Calculated properties

KAuSe2 in P4/mbm, biaxial ε∥ = -3%, (100) plane | DFT-r2SCAN | mean atomic volume 27 Å^3/atom [experiment: unstrained KAuSe2 (P4/mbm): volume = 27.16 Å³/atom (diffraction)]
PdGeS4 in P2/m, in the PdGeSe4 lattice | DFT-HSE06 | computed lowest direct bandgap 1.546 eV
BeCdHg3S5 in R3m | DFT-PBEsol | compression modulus 63 GPa
Ga4BAs5 in I-4m2, -1% uniaxial strain along [100] | DFT-HSE06 | mean atomic volume 21 Å^3/atom
strontium molybdate(IV) in C2/m | LDA+U | mean density of states in a window of roughly ±0.4 eV centred on EF 0.378 states/eV per atom
ZrRh2Li in P4/mmm, +1.2% [110]/[001] shear strain | DFT-r2SCAN | mean nearest-neighbour distance 2.692 Å | minimum first-shell distance around Zr 2.692 Å | longest Zr–neighbour distance in the first coordination sphere 2.944 Å
stannite Cu2HgSnSe4 in I-42m | DFT-PBEsol (remark: without LO-TO splitting) | ω_max(Γ) 224 1/cm
Ga2Al2In3P7 in Imm2 | PET-OMat-S (machine-learned potential) | compression modulus 70 GPa
KTlS3 in Cmc2_1 | DFT (LDA) | mean atomic volume 24 Å^3/atom
Nb3IrNi2 in P4/mmm | DFT-PBEsol | mean density of states in a window of roughly ±0.2 eV centred on EF 0.920 states/eV per atom
B2CTe in I-42d | GLLB-SC | mh* (harmonic average over directions) 0.414 mₑ
Ba2ScAuO6 in Fm-3m | DFT (LDA) (remark: doubtful: it includes the strain energy of another functional's geometry) | ΔEf -2.5 eV atom⁻¹
Y3Au2Ga in P4/mmm | DFT-HSE06 | ΔEf -0.8 eV atom⁻¹
RbFeSe2 in C2/c | DFT-HSE06 | computed band gap 2.2 eV
TiNb2Ga in P4/mmm | DFT-r2SCAN | mean density of states in a window of roughly ±0.2 eV centred on EF 0.940 states/eV per atom | free-carrier plasma energy averaged over all directions 4.694 eV | ωp (basal plane) 5.141 eV | Drude plasma energy ħω_p along the c axis 3.642 eV | mean ρ0 × λ over crystal directions 9.181 10⁻¹⁶ Ω m² | in-plane ρλ product 7.864 10⁻¹⁶ Ω m²
WMo2 in P-1, biaxial ε∥ = -3%, (010) plane | EAM (force field) | lowest ω_opt(Γ) (< 0 if imaginary) 118.2 1/cm